r²SCAN shifted to the HSE06 gap gives K<sub>2</sub>ZnNp<sub>3</sub>O<sub>12</sub> in C2/m, no. 12 a n(589 nm) at 9° from the a axis of 2.00, a n(589 nm) nearly ⊥ ab of 2.08 and a refractive index at 589 nm for light polarized along b of 2.09. r2SCAN predicts that PtSi in Cmcm, no. 63 has a stiffness coefficient c<sub>44</sub> of 88.9 GPa, a stiffness coefficient c<sub>55</sub> of 18.1 GPa and a stiffness coefficient c<sub>66</sub> of 14.2 GPa. r²SCAN+U gives hulsite (Fe<sub>3</sub>O<sub>2</sub>(BO<sub>3</sub>)) an electron band mass of 1.80 mₑ. r²SCAN+rVV10 predicts that C7H7N3OS in P-1 has a V<sub>zz</sub> at the O nucleus of -12.8 ×10²¹ V/m², an EFG asymmetry parameter η at the O site of 0.69, an abs(C<sub>Q</sub>) for O of 7.93 MHz, a highest zero-field quadrupole resonance frequency of the O nuclei of 2.21 MHz, a V<sub>zz</sub> at the S nucleus of 15.7 ×10²¹ V/m² and an EFG asymmetry parameter η at the S site of 0.60. r2SCAN gives NiRu<sub>4</sub>Ir<sub>4</sub> in I4/mmm, no. 139 a CIELAB lightness L* of 90, an a* (CIELAB colour) of 0.00, a colour coordinate b* of 2 and a chroma (C*<sub>ab</sub>) of 2. r2SCAN predicts that Th<sub>2</sub>RuB<sub>10</sub> in Pbam, no. 55 has a volume-specific absorption cross-section σ<sub>abs</sub>/V of a small sphere in H₂O (400–700 nm) of 12 μm²/μm³ and a volume-specific absorption cross-section σ<sub>abs</sub>/V of a small sphere in H₂O (700–1350 nm) of 8.7 μm²/μm³. r2SCAN predicts that Zr<sub>2</sub>Ta<sub>3</sub>Ir in P6<sub>3</sub>/mmc, no. 194 has a λ at the reflectance dip of 390 nm and a dip reflectance of 45 %. r2SCAN predicts that GdTiGe in I4/mmm, no. 139 has a net magnetization of 3.0 μ_B/atom. Experiment gives GdTiGe (I4/mmm) a saturation moment per atom of 2.333 μB (polycrystal, 10 K, saturation magnetisation). r²SCAN with spin–orbit coupling predicts that C<sub>20</sub>H<sub>30</sub>Br<sub>2</sub>Th in Fmm2, no. 42 has a valence-band spin splitting of 3 meV and a conduction band spin-splitting energy of 17 meV. r2SCAN predicts that Sc<sub>2</sub>Co<sub>12</sub>As<sub>7</sub> in P-6, no. 174 has an electron occupation of the 3d subshell per scandium atom of 2.0, a normalized first moment of the occupied Sc 3d projected density of states about E<sub>F</sub> of -2.58 eV, an electron occupation of the 3d subshell per cobalt atom of 7.9, a normalized first moment of the occupied Co 3d projected density of states about E<sub>F</sub> of -2.12 eV, an electron occupation of the 4s subshell per arsenic atom of 1.6 and a normalized first moment of the occupied As 4s projected density of states about E<sub>F</sub> of -12.80 eV. r2SCAN gives Cd<sub>5</sub>ZnO<sub>6</sub> in C2/m, no. 12 a stiffness coefficient c<sub>11</sub> of 231 GPa, a stiffness coefficient c<sub>12</sub> of 118 GPa, a stiffness coefficient c<sub>13</sub> of 116 GPa, a stiffness coefficient c<sub>22</sub> of 222 GPa, a stiffness coefficient c<sub>23</sub> of 112 GPa and a stiffness coefficient c<sub>33</sub> of 229 GPa. r2SCAN predicts that V<sub>2</sub>W<sub>5</sub>Cr in Pbam, no. 55 has a volume per atom of 15 Å^3/atom. r2SCAN predicts that Gd<sub>3</sub>CuSiS<sub>7</sub> in P6<sub>3</sub>, no. 173 has an n-type DOS effective mass of 1.1 mₑ, an effective density of states in the conduction band at 300 K of 3.1e+19 per cm³, a splitting between the lowest CB and the next like-spin CB of 0.15 eV, an opposite-spin CB edge relative to the overall CB minimum of 0.07 eV, a hole effective mass of 1.7 mₑ and a density of states effective mass of holes of 2.0 mₑ. r2SCAN predicts that CrRu<sub>3</sub>Al<sub>2</sub> in Cmmm, no. 65 has a volume per atom of 13 Å^3/atom. r²SCAN+rVV10 shifted to the HSE06 gap gives PtC10N2H10Cl2 in P-1 a RI (long-wavelength limit) of 1.87, an electronic dielectric constant of 3.51, an index of refraction at 589 nm of 1.93, a birefringence in the long-wavelength limit of 0.307, a birefringence at 589 nm of 0.348 and a V-number of 20. r2SCAN predicts that Sr<sub>3</sub>Ce<sub>2</sub>UN<sub>6</sub> in C2/m, no. 12 has a P(E<sub>F</sub>) of 98 %.